DFT results

1. magnesium metagermanate (C2/m): PBE0 computed E_g (direct) 5.223 eV; vs measured: MgGeO3 (Pbca): optical gap 5.68 eV (polycrystal, 295 K, diffuse reflectance)
2. cesium hexafluorotitanate(IV) (P3̄m1), under biaxial strain of -0.75% in the (0001) plane: PBE0 computed E_g (direct) 7.945 eV
3. Hf₂IrO₈V (Cmm2), at the lattice parameters of IrHf₂NbO₈: r2SCAN meta-GGA computed E_g (direct) 0.417 eV
4. GeS₄Si (I4̄): PBE0@PBE computed E_g (direct) 4.354 eV
5. strontium titanium oxide (R3m): GW (G0W0 from PBE) computed E_g (direct) 3.858 eV; vs measured: SrTiO3 (cubic perovskite): smallest direct gap 3.75 eV (Γ-Γ)
6. chalcopyrite As₂MgSn: PW91 computed E_g (direct) 0.374 eV
7. MoSe₈W₃ (P6̄m2), under uniaxial strain of +2% in the [112̄0] direction: HSE06@PBE computed E_g (direct) 1.815 eV
8. Li₂NbO₆Ta (Fm3̄m): DFT (PBE) computed E_g (direct) 2.050 eV
9. Ge₃Se₄Sn (Pm), under biaxial strain of +1.5% in the (001) plane: GW (G0W0 from PBE) computed E_g (direct) 1.136 eV
10. Al3AsSb2 (P-4m2), +0.75% uniaxial strain along [001]: HSE06@PBE computed E_g (direct) 1.366 eV
11. InGa3S4 (P3m1), on the lattice of InGa3Se4: HSE06@PBE computed E_g (direct) 1.360 eV
12. SnGeC14 (P-4m2): DFT (PBE) computed E_g (direct) 1.871 eV
13. Al₂GaInSb₄ (Cm), under uniaxial strain of -0.5% in the [001] direction: DFT (PBEsol) computed E_g (direct) 0.425 eV
14. O₆SiTi₂ (C2), under uniaxial strain of -2% in the [001] direction: DFT (PBEsol) computed E_g (direct) 3.760 eV
15. In2Te5 (I4/m): GW (G0W0 from PBE) computed E_g (direct) 1.289 eV
16. GeO₄Sn (Cmmm): mBJ computed E_g (direct) 2.316 eV
17. MoS₂Se₂W (P3m1): rev-vdW-DF2 computed E_g (direct) 1.420 eV; vs measured: MoS2Se2W (alloy, P63/mmc): optical gap 1.74 eV (nanostructure, UV-Vis absorbance)
18. AlGaO₃ (R3), under biaxial strain of +1% in the (0001) plane: HSE06@PBE computed E_g (direct) 5.604 eV; vs measured: AlGaO3 (alloy, R-3c): band gap 6.45 eV (film, XPS energy-loss onset)
19. cadmium dichloride, nanosheet, in-plane uniaxial ε = +2%, ⊥ shortest lattice translation: HSE06 hybrid DFT computed E_g (direct) 5.236 eV
20. HgPbS₂ (R3m), P = 4.5 GPa: HSE06@PBE computed E_g (direct) 1.781 eV
21. Ga₂InLuO₆ (P3̄m1): HSE06 hybrid DFT computed E_g (direct) 3.869 eV
22. Pb2WO5 (Pnma): HSE06@PBE computed E_g (direct) 3.104 eV; vs measured: Pb2WO5 (C2/c): band gap 3.4 eV (powder, UV/Vis reflectance edge)
23. Ge₂O₈PbSi (C2), under uniaxial strain of +1% in the [100] direction, other dimensions fixed: revTPSS computed E_g (direct) 1.840 eV
24. KO₆ScTi₂ (P4/mmm): HSE03 computed E_g (direct) 3.239 eV